First-principles data

Task: estimate the GFN1-xTB (tight binding) result for palladium (Pd) ((111)-plane biaxial strain: +0.75%).
Answer: V/N 16 Å³/atom
In experiments on unstrained Pd (Fm-3m), the volume is 14.75 Å³/atom (diffraction).

Q: What does DFT (PBEsol) give for Al<sub>4</sub>SbAs<sub>3</sub> (space group P-43m, cubic)?
A: The V/N is 24 Å³/atom.

Task: estimate the AM05 result for NiAs-type BaO (space group P63/mmc).
Answer: V/N 20 Å³/atom

Q: What does HSE06 hybrid DFT give for MoPbO<sub>4</sub> (space group P2<sub>1</sub>3, cubic)?
A: The V/N is 18 Å³/atom.
Measurements on MoPbO4 (I41/a) find a volume of 14.88 Å³/atom (diffraction).